[HSE06 hybrid DFT] triclinic Ga₂ZnS₂TeSe (P1), +1.6% uniaxial strain parallel to [001]: cell volume per atom = 24.6 Å3/atom
[DFT (PBEsol)] rhombohedral Ta₂Si₃C₂Ge₃ (R3m): ΔEf = 0.39 eV/atom
[r2SCAN meta-GGA] trigonal Al₄Ga₂Sb₅P (P3m1): orientationally averaged effective hole mass (harmonic average) = 0.187 m_e, median of the optical transition energies = 3.896 eV
[DFT (PBEsol)] rhombohedral SmOH (R-3m): density = 7.014 g/cc, average nearest-neighbour interatomic distance = 2.312 Å, lattice constant a = 3.832 Å, lattice constant c = 18.70 Å, mean bond length between the H site and its 10 nearest neighbours = 2.555 Å
[DFT (PBEsol)] delafossite CuInO2 (R-3m), -1% uniaxial strain along [1-100]: lattice constant a = 3.288 Å, lattice constant c = 17.35 Å, density = 6.411 g/cc, average nearest-neighbour interatomic distance = 1.913 Å, shortest bond length from O to its first coordination sphere = 1.825 Å, largest O–ligand distance in the first coordination shell = 1.825 Å; vs experiment: unstrained CuInO2 (delafossite, R-3m): a = 3.292, c = 17.388 Å
[DFT (PBEsol)] hexagonal In₃Pd₂Y₃ (P-62m), -2.4% isotropic strain within the (0001) plane: calculated energy gap = 0.00 eV
[r²SCAN+D3(BJ)] monoclinic Hg₂SO₄ (P2/c), -2.4% uniaxial strain parallel to [010]: lattice constant a = 6.353 Å, cell parameter along the b axis = 4.289 Å, lattice constant c = 8.467 Å, density = 7.165 g/cc, average nearest-neighbour interatomic distance = 1.689 Å, shortest bond length from S to its first coordination sphere = 1.457 Å; vs experiment: Hg2SO4 (P2/c): a = 6.277, b = 4.429, c = 8.36 Å (single crystal, 295 K, single-crystal X-ray diffraction, on the paper's own axes)
[DFT-LDA] orthorhombic PtCoRhTa (Pmmm), +0.5% uniaxial strain parallel to [001]: cell volume per atom = 13.5 Å3/atom